tetragonal CeVO4 (space group #141) was studied in B3LYP, Reuss's bound, as under hydrostatic pressure, where its compression modulus equals 107 GPa. As measured, it has a bulk modulus of 125 GPa (zircon, powder, 300 K, high-pressure synchrotron XRD).

Within G₀W₀@r2SCAN, Cs2MgSn3Se8 (space group P212121) (on the r2SCAN+rVV10 structure) is found to have a calculated minimum direct energy gap of 2.69 eV. Experimentally, Cs2MgSn3Se8 (P212121) has a band gap of 1.92 eV (orthorhombic).

Within LAK, foordite SnNb2O6 is found to have a mean atomic volume of 13.4 Å3/atom. Experimentally, it has a volume of 12.87 Å³/atom (diffraction).

CeCo3B2 (space group #191) was studied in revPBE, where its formation energy from the elements equals -0.47 eV/atom.